First-principles data

We ran WC on PbGe (110) (space group No. 216) (d_slab = 13.6 Å) (remark: doubtful) and found that its D(E) averaged from about 0.2 eV below to about 0.2 eV above EF is 0.241 states/eV per atom.

When a 2D sheet of MoSeTe (space group No. 160) (3-layer) is calculated with MS2 (remark: doubtful: the gap is so narrow that the bands may be crossed or inverted), the calculated energy band gap is 0.1 eV.

We ran r2SCAN+D3(BJ) on InTeI (space group No. 14) and found that its unit cell dimension a is 7.693 Å, its unit-cell parameter b is 8.124 Å, its lattice parameter c is 7.718 Å, its crystallographic density Dx is 5.600 g/cm^3, its mean distance to the closest neighbouring atom is 2.893 Å and its conventional unit-cell parameter β is 114.8 degrees. As measured, it has a = 8.076, b = 7.731, c = 8.407 Å (on the paper's own axes) and a density of 5.07 g/cm³ (monoclinic, experimental density, not X-ray).

We ran DFT-PBE on a Cu-on-Mg substitution (Cu(Mg)) in perovskite MgKF3 (Cu doping level: 25%) and found that its calculated maximum gap around the Fermi energy is 4.369 eV and its calculated HOMO-LUMO energy gap ΔEHL is 0.000 eV.

We ran DFT-PBEsol on In5Ag2 (001) (space group No. 12) (d_slab = 14.2 Å) and found that its γ_surf is 0.5 J m⁻².

When a sheet of 2H-WTe2 (space group P63/mmc) (4 layers) is calculated with rev-vdW-DF2, the conduction band minimum below the vacuum level is 4.0 eV.

We ran DFT-PBE on a neutral vanadium monovacancy (v(V)) in a sheet of V2ZrO6H2 (33-atom cell, μi = μi(pure element)) (remark: doubtful) and found that its E_f is 6.8 eV.

When a Cd-on-Li substitution (Cd(Li)) (9-fold site) in hexagonal Li3Sb (on 1 of 18 sublattice sites) is calculated with DFT-PBEsol, the substitution energy is 1.2 eV.

When ordered Sn0.25Si0.25Ge0.5 (110) (space group No. 122) (4.1 Å thick hydrogen-passivated film) is calculated with DFT-PBEsol, the ionization energy is 4.9 eV.

When InAl2Sb3 (space group P3m1) is calculated with PBE0@PBE, the calculated direct band gap is 1.733 eV.

We ran DFT-PBEsol on neutral Li at an interstitial site (Li(i)) in ordered Cd0.25Zn0.75O (space group No. 156) (cell size N_atoms = 32) and found that its calculated HOMO-LUMO energy gap ΔEHL is 0.000 eV and its calculated maximum gap around the Fermi energy is 0.200 eV. In the lab, Cd0.25Zn0.75O (alloy, P63mc) shows a band gap of 2.46 eV (film, near-band-edge luminescence).

When WMnCo2P2 (space group No. 31) is calculated with DFT-PBE, the mean separation ⟨d⟩ between manganese and its 15 closest neighbors is 2.737 Å.

We ran HSE06@PBE on ordered Sn0.5Ge0.5Te (010) (space group No. 8) (d_slab = 8.5 Å) and found that its conduction band minimum below the vacuum level is 3.8 eV.

When CoFe (010) (space group No. 65) (d_slab = 12.1 Å) is calculated with DFT-PBE, the γ_surf is 2.3 J m⁻².

We ran DFT-r2SCAN on Zr4VTa3C4N4 (space group No. 156) (remark: doubtful: it includes the strain energy of another functional's geometry) and found that its formation energy is -0.8 eV per atom.

When a neutral C monovacancy (V(C)) (next to 6 Mo) in Mo2W2NbC5 (space group No. 156) (40-atom cell, μi = μi(pure element)) is calculated with DFT-r2SCAN, the E_f is 2.1 eV.

We ran DFT-PBEsol on ordered GaP0.25Sb0.75 (space group No. 38) (remark: doubtful) and found that its θD from elastic constants is 271.8 K.

When SnHfS3Se (space group No. 8) is calculated with vdW-DF-cx (remark: doubtful), the D(E) averaged from about 0.2 eV below to about 0.2 eV above EF is 0.114 states/eV per atom.

When the (010) surface of monoclinic HfO2 (space group P21/c) (7.7 Å film) is calculated with CHGNet 0.3.0 (machine-learned potential), the γ_surf is 1.8 J m⁻².

When ordered Si0.5Ge0.5 (11-20) (space group No. 166) (9.9 Å thick hydrogen-passivated film) is calculated with DFT-PBE, the calculated direct band gap is 0.967 eV.

When ZrHfY2O7 (space group No. 74) is calculated with SevenNet-l3i5 (machine-learned potential), the volume is 13 Å^3/atom.

When Ga2Al2CO4 (space group No. 9) is calculated with MACE-MPA-0 (machine-learned potential), the volume is 13 Å^3/atom.

When Cd substituting for Ga in CuPt-ordered InGaAs2 (space group R3m) (1 in 7) is calculated with MACE-MPA-0 (machine-learned potential), the substitution energy is 0.2 eV.

We ran DFT-r2SCAN on a (001) thin film of Sn (roughly 9 angstroms thick) (remark: doubtful) and found that its E_vac − EF is 4.1 eV.

When a 2D sheet of FeOCl-type TiNBr (2-layer) is calculated with PBE+D3(BJ), the cleavage energy is 0.3 J m⁻².

When MoP (10-10) (space group No. 194) (d_slab = 11.1 Å) is calculated with DFT-PBEsol, the mean distance to the closest neighbouring atom is 2.388 Å, the film thickness (nucleus to nucleus) is 10.22 Å and the shortest interatomic distance is 2.297 Å.

We ran PET-OMAD-S (machine-learned potential) on ZrSnSe4 (space group P2/m) (remark: doubtful: it includes the strain energy of another functional's geometry) and found that its formation energy is -0.8 eV per atom.

We ran DFT-PBE on PtTiSi (001) (space group No. 62) (d_slab = 14.8 Å) and found that its mean distance to the closest neighbouring atom is 2.487 Å, its film thickness (nucleus to nucleus) is 13.30 Å and its shortest interatomic distance is 2.389 Å.

We ran DFT-PBEsol on the (001) surface of MnWO4 (space group P2/c) (10.0 Å film) and found that its net magnetization is 0.8 μ_B/atom.

When a 2D sheet of ReMo2S5Se (space group No. 8) (1-layer) is calculated with optB88-vdW (remark: doubtful: it includes the strain energy of another functional's geometry), the formation energy is -0.7 eV per atom.

When ordered GaAs0.2Sb0.8 (space group No. 8) is calculated with PET-OMat-S (machine-learned potential), the G_VRH is 29.67 GPa, the Young's modulus E in the Hill approximation is 73.29 GPa, the Poisson's ratio νH in the Hill approximation is 0.235, the HV (empirical estimate) is 4.481 GPa, the polycrystalline P-wave velocity is 4.032 km s⁻¹ and the isotropic aggregate VS is 2.373 km s⁻¹.

We ran DFT-r2SCAN on a neutral Pt interstitial (Pt(i)) in Al3Pt2 (space group No. 164) (aluminum-rich, 30 atoms/cell) and found that its E_f is 2.6 eV.